Calculated properties

rVV10 run on In₂NCl (P3m1) finished: volume = 24.2 Å³ per atom
PBEsol run on ZrVN₂ (P4/mmm), +1.5% uniaxial strain along [110] finished: net magnetic moment μ = 0.22 μ_B/atom
r²SCAN run on strontiofluorite (strontium difluoride) finished: theoretical direct band gap = 7.696 eV
GFN1-xTB (tight binding) run on wurtzite copper monochloride (P6₃mc), -1.5% biaxial strain in the (0001) plane (remark: without LO-TO splitting) finished: highest-frequency Γ mode without LO–TO splitting = 260 cm⁻¹ [expt.: unstrained CuCl (F-43m): highest zone-centre phonon 166 cm⁻¹ (4.2 K, inelastic neutron scattering)]